Computed values

MgCdZn$_2$O$_4$ [P1, #1], P1 ordering, 73% unlike pairs
functional: PBE
cell volume per atom: 13.4 Å3/atom

HgZnS$_2$ [P3m1, #156], +1% uniaxial deformation along [11$\bar{2}$0]
functional: PET-OMat-S+D3(BJ) (machine-learned potential)
cell volume per atom: 22.6 Å3/atom

B2 AuZn, pressure: 5 GPa
functional: LDA
cell volume per atom: 14.5 Å3/atom
experimental value: AuZn (Pm-3m) at ambient pressure: volume 16.23 Å³/atom (diffraction)

FeCoB$_2$ [P2$_1$/m, #11], ε$_{biax}$ = -2% in the (100) plane
functional: PET-OMat-S (machine-learned potential)
cell volume per atom: 7.7 Å3/atom

Al3GaTe4 [I422], at 3 GPa
functional: PBEsol
cell volume per atom: 24.2 Å3/atom

TiSiC$_2$ [R3m, #160], +1.6% uniaxial deformation along [0001]
functional: PBE
cell volume per atom: 12.0 Å3/atom

Bi2SbTe3 [P-3m1]
functional: PBEsol
cell volume per atom: 31.2 Å3/atom

GeSi$_2$N$_4$ [Pm, #6], ε$_{biax}$ = +0.8% in the (001) plane
functional: PBE
cell volume per atom: 11.4 Å3/atom

NiCr2P2O10 [P21/c]
functional: PBE+U
cell volume per atom: 11.4 Å3/atom

Co2AgCu2 [R-3m]
functional: PET-OMat-S (machine-learned potential)
cell volume per atom: 12.7 Å3/atom

CdHgSe2 [R3m]
functional: PBEsol
cell volume per atom: 28.5 Å3/atom

Ga$_5$Al$_3$As$_2$Sb$_6$ [Pm, #6], +0.8% uniaxial deformation along [010]
functional: PET-OMat-S+D3(BJ) (machine-learned potential)
cell volume per atom: 27.5 Å3/atom